DFT results

Q: What does HSE06 give for Zn4PdCa2Si3 (P-4m2)?
A: The calculated band gap is 0.0 eV.

Task: estimate the HSE06 result for Rb3La2PuSe6 (C2/m).
Answer: calculated band gap 2.5 eV

In experiments on Mg3Sb2 (hexagonal, P-3m1), the band gap is 0.82 eV.
Task: estimate the r²SCAN+rVV10 result for Mg3Sb2 (C2/m).
Answer: calculated band gap 0.8 eV

Q: What does HSE06 give for PaCs2At6 (Fm-3m)?
A: The calculated band gap is 3.1 eV.

As measured, Nb3Sb (Pm-3n) has a band gap of 0 eV (a metal, no gap).
Task: estimate the r2SCAN result for Nb3Sb (Pm-3n).
Answer: calculated band gap 0.0 eV

Task: estimate the HSE06 result for C11H10CdN2O5 (P-1).
Answer: calculated band gap 4.2 eV

Task: estimate the r2SCAN result for In3Mg2Sr2 (Cmcm).
Answer: calculated band gap 0.0 eV

Q: What does HSE06 give for RbUB2O6 (R-3)?
A: The calculated band gap is 4.0 eV.

Task: estimate the HSE06 result for InBiNa2Se4 (P2/m).
Answer: calculated band gap 1.3 eV

Task: estimate the r²SCAN+rVV10 result for PaTl3I2Cl6 (C2/m).
Answer: calculated band gap 0.8 eV

Q: What does HSE06 give for YbBi2S4 (Pnma)?
A: The calculated band gap is 1.1 eV.

Task: estimate the HSE06 result for ordered K0.5Na0.5TaO3 (P4/mmm).
Answer: calculated band gap 3.7 eV

Q: What does HSE06 give for Cr4O3F9 (P1)?
A: The calculated band gap is 1.9 eV.

Q: What does r²SCAN+U+rVV10 give for MnBiTlCl6 (P-31c)?
A: The calculated band gap is 3.7 eV.

Q: What does HSE06 give for MoTlCs2F6 (Fm-3m)?
A: The calculated band gap is 3.9 eV.

Q: What does HSE06 give for KGaF4 (Pnma)?
A: The calculated band gap is 8.0 eV.